Calculated properties

Calculations on rhombohedral sodium chloride [No. 160] (+3% biaxial strain in (11-20), no Poisson relaxation) with HSE06 yield a calculated band gap of 6.1 eV. As measured, unstrained NaCl (Fm-3m) has a band gap of 8.75 eV (at an uncertain temperature).